crystal, space group, system, theory, atomic volume [Å3/atom], experiment
Hf5Pd, Cmmm, -0.5% uniaxial strain along [100], DFT-PBEsol, 19.9, -
Rh₈AgAu, "P2/m, monoclinic", -, HSE03, 14.3, -
Cs₃SnSb₃, "Cm, monoclinic", -, DFT-PBEsol, 43.1, -
CoNiV₄Se₈, "P-1, triclinic", -, DFT-r2SCAN, 17.0, -
Zn2HfSiO6, R3, -, DFT-r2SCAN, 10.1, -
SrCa₃SiGe, "Pm, monoclinic", -, DFT-r2SCAN, 29.2, -
Ni₃Ag₃Ga₂, "Pmmm, orthorhombic", -, DFT-PBEsol, 13.5, -
NbAg₂, "P6/mmm, hexagonal", -, DFT-PBEsol, 16.7, -
ScAgCu₄, "F-43m, cubic", -, DFT-PBEsol, 13.6, -
Ta₂V₄FeIr, "Pm, monoclinic", -, MACE-MPA-0 (machine-learned potential), 14.4, -
Na₃AuTe₂, "I4₁32, cubic", uniaxial [111] strain of +2.4%, DFT-HSE06, 31.3, -
Ni₂CdZnSe₄, "I-42m, tetragonal", -, DFT-r2SCAN, 21.8, -
purple plague (gold dialuminide), "Fm-3m, cubic", under biaxial strain of +1% in the (111) plane, DFT-r2SCAN, 18.2, unstrained AuAl2 (Fm-3m): volume 18.00 Å³/atom (diffraction)
MoWPt₄Si₆, "Pm, monoclinic", under biaxial strain of -2% in the (001) plane, PET-OMAD-S (machine-learned potential), 14.2, -
ZrSeTe, "P3m1, trigonal", under biaxial strain of -2.4% in the (0001) plane, rev-vdW-DF2, 26.4, -
LaB₄C₄, "P-6m2, hexagonal", -, PET-OMAD-S (machine-learned potential), 12.8, -
Sc₂C (discandium carbide), "P-3m1, trigonal", -, PET-OMat-S (machine-learned potential), 18.1, -
Sr3AsClBr2, P4/mmm, +1% biaxial strain in the (001) plane, MACE-MPA-0 (machine-learned potential), 35.5, -
ZrMoNi2Si4, P4mm, -, vdW-DF3-opt2, 14.1, -
C₁₆H₂₀S₂, "P-1, triclinic", at p = 1 GPa, rVV10, 8.5, -
CuNbO3, C2/m, -, SevenNet-l3i5 (machine-learned potential), 14.8, volume 13.54 Å³/atom (diffraction)
Sc₅S₆, "C2/m, monoclinic", -, DFT-PBEsol, 18.3, -
36H-carborundum, -, -, CHGNet 0.3.0 (machine-learned potential), 10.5, volume 10.33 Å³/atom (diffraction)
BaGe₃Te₄, "Pm, monoclinic", under biaxial strain of +0.75% in the (100) plane, DFT-r2SCAN, 32.7, -